First-principles data

According to DFT (PBEsol), CdMg$_{3}$S$_{3}$Se (P3m1, no. 156) has a K$_{0}$ of 56 GPa.
At the PET-OMAD-S (machine-learned potential) level, NbTi$_{3}$Si$_{4}$ (Pmmm, no. 47) shows a K$_{0}$ of 139 GPa.
At the EAM (force field) level, B2 NiAl shows a K$_{0}$ of 100 GPa. When it is measured, the bulk modulus is 158 GPa.
According to DFT (PBEsol), hexagonal close-packed Zr has a K$_{0}$ of 99 GPa. In experiments on it, the bulk modulus is 89.24 GPa (298 K).
At the PET-OMAD-S (machine-learned potential) level, LaSc$_{2}$N$_{3}$ (P$\bar{3}$m1, no. 164) shows a K$_{0}$ of 158 GPa.
At the SevenNet-l3i5+D3(BJ) (machine-learned potential) level, Li$_{2}$TaNbO$_{6}$ (R$\bar{3}$, no. 148) shows a K$_{0}$ of 142 GPa.
At the PET-OMAD-S (machine-learned potential) level, Mo2Ti2CN3 (R3m) shows a K$_{0}$ of 284 GPa.
At the DFT (PBEsol) level, K$_{2}$BiSbTe$_{4}$ (C2/m, no. 12) (at the lattice parameters of Tl$_{2}$BiSbTe$_{4}$) shows a K$_{0}$ of 39 GPa.
At the PET-OMAD-S (machine-learned potential) level, HfC (Fm$\bar{3}$m, no. 225) (at the lattice parameters of NbC) shows a K$_{0}$ of 378 GPa. In experiments on unstrained HfC (Fm-3m), the bulk modulus is 241 GPa (298 K).
According to CHGNet 0.3.0 (machine-learned potential), MoSTe (F$\bar{4}$3m, no. 216) has a K$_{0}$ of 22 GPa.
According to r2SCAN+rVV10, Fe (Fm$\bar{3}$m, no. 225) (remark: doubtful) has a K$_{0}$ of 323 GPa. Experimentally, Fe (Im-3m) has a bulk modulus of 169.8 GPa (293 K, soft).
At the PW91 level, AlBiPd4Y4 (#83) shows a K$_{0}$ of 85 GPa.